Simulation summary

1. orthorhombic ScNb5 in Cmmm: PET-MAD-S 1.6 (machine-learned potential) mean atomic volume 18.7 Å³ per atom
2. YGaO3 in R3c: r2SCAN mean atomic volume 11.3 Å³ per atom
3. trigonal ScGaAlN3 in P3m1, +0.75% biaxial strain in the (0001) plane: r2SCAN mean atomic volume 9.8 Å³ per atom
4. Ta5Mo in P-3m1: r²SCAN+SOC mean atomic volume 17.6 Å³ per atom
5. tetragonal VFe2 in I4/mmm: LDA (remark: doubtful) mean atomic volume 11.2 Å³ per atom
6. monoclinic SrZnF5 in C2/c: PBEsol mean atomic volume 15.7 Å³ per atom
7. hexagonal LaZrCu2Ga2 in P-6m2: PBEsol mean atomic volume 18.8 Å³ per atom
8. orthorhombic distrontium cuprate (Sr2CuO3) in Immm: HSE06 mean atomic volume 14.5 Å³ per atom; vs observed: volume = 14.54 Å³/atom (diffraction)
9. orthorhombic CdGePBi in I212121: r²SCAN+D3(BJ) mean atomic volume 27.4 Å³ per atom
10. orthorhombic ScAlSn in Cmcm: HSE06 mean atomic volume 21.2 Å³ per atom
11. BaS2 in I4/mcm, +1.5% biaxial strain in the (001) plane: PET-OMAD-S (machine-learned potential) mean atomic volume 27.1 Å³ per atom; vs observed: unstrained BaS2 (C2/c): volume = 29.04 Å³/atom (diffraction)
12. HfZrO4 in Cmmm, +1.5% biaxial strain in the (100) plane: r2SCAN mean atomic volume 12.9 Å³ per atom
13. trigonal Nb4WMo in P-3m1: SG4 mean atomic volume 16.7 Å³ per atom
14. CaIn2Si2 in P-3m1: r2SCAN mean atomic volume 24.4 Å³ per atom
15. cubic Ba2GaBiO6 in Fm-3m: HSE06 mean atomic volume 13.7 Å³ per atom
16. orthorhombic CdSbP in I212121: LDA mean atomic volume 24.5 Å³ per atom